Experiment gives Ag3PO4 (P-43n) a = 6.004 Å (cubic, X-ray diffraction).
Task: estimate the r2SCAN meta-GGA result for body-centered cubic silver(I) phosphate.
Answer: unit-cell parameter a 6.019 Å

Experimentally, CuS (P63/mmc) has a = 3.802, c = 16.43 Å (covellite).
Task: estimate the GGA-PBE result for covellite cupric sulfide.
Answer: unit-cell parameter a 3.805 Å and lattice constant c 16.500 Å

Experiment gives Ag2PdO2 (Immm) a = 3.008 Å (X-ray powder diffraction, on the paper's own axes).
Task: estimate the r2SCAN+rVV10 result for Ag2PdO2 [Immm].
Answer: unit-cell parameter a 2.990 Å, lattice constant b 4.546 Å and lattice constant c 9.823 Å

Experiment gives CeFe4P12 (Im-3) a = 7.792 Å (filled skutterudite, X-ray diffraction).
Task: estimate the rVV10 result for filled skutterudite CeFe4P12 [Im-3].
Answer: unit-cell parameter a 7.877 Å

Task: estimate the RPBE result for Li6Rb5B11O22 [C2].
Answer: unit-cell parameter a 12.047 Å, lattice constant b 7.251 Å, lattice constant c 14.379 Å and interaxial angle β 108.37 deg

Experimentally, ZnAl2O4 (Fd-3m) has a = 8.086 Å (spinel, X-ray diffraction).
Q: What does optB88-vdW give for zinc aluminate spinel [Fd-3m]?
A: The unit-cell parameter a is 8.144 Å.

Experiment gives URu2Si2 (I4/mmm) a = 4.127 Å.
Task: estimate the revTPSS result for URu2Si2 (uranium ruthenium silicide) [I4/mmm].
Answer: unit-cell parameter a 4.110 Å and lattice constant c 9.485 Å

As measured, EuMg2Sb2 (P-3m1) has a = 4.695, c = 7.724 Å (diffraction).
Q: What does r2SCAN0 give for EuMg2Sb2 (europium magnesium antimonide) [P-3m1]?
A: The unit-cell parameter a is 4.696 Å and the lattice constant c is 7.781 Å.